PBE gives Li3Al2Bi2 (C2/m) (-1% biaxial strain in the (010) plane) a calculated E_gap of 0.0 eV.
GLLB-SC gives Hg3Bi2S2Cl8 (C2/m) a calculated E_gap of 4.8 eV. When it is measured, the band gap is 3.26 eV (optical measurement).
PBE+D3(BJ) predicts that W₂S₃Se (Pmm2, #25) has a ΔEf of -0.9 eV/atom.
PBEsol predicts that Au₂NiAg (F4̄3m, #216) (external pressure of 10 GPa) has a volume of 15 A^3/atom.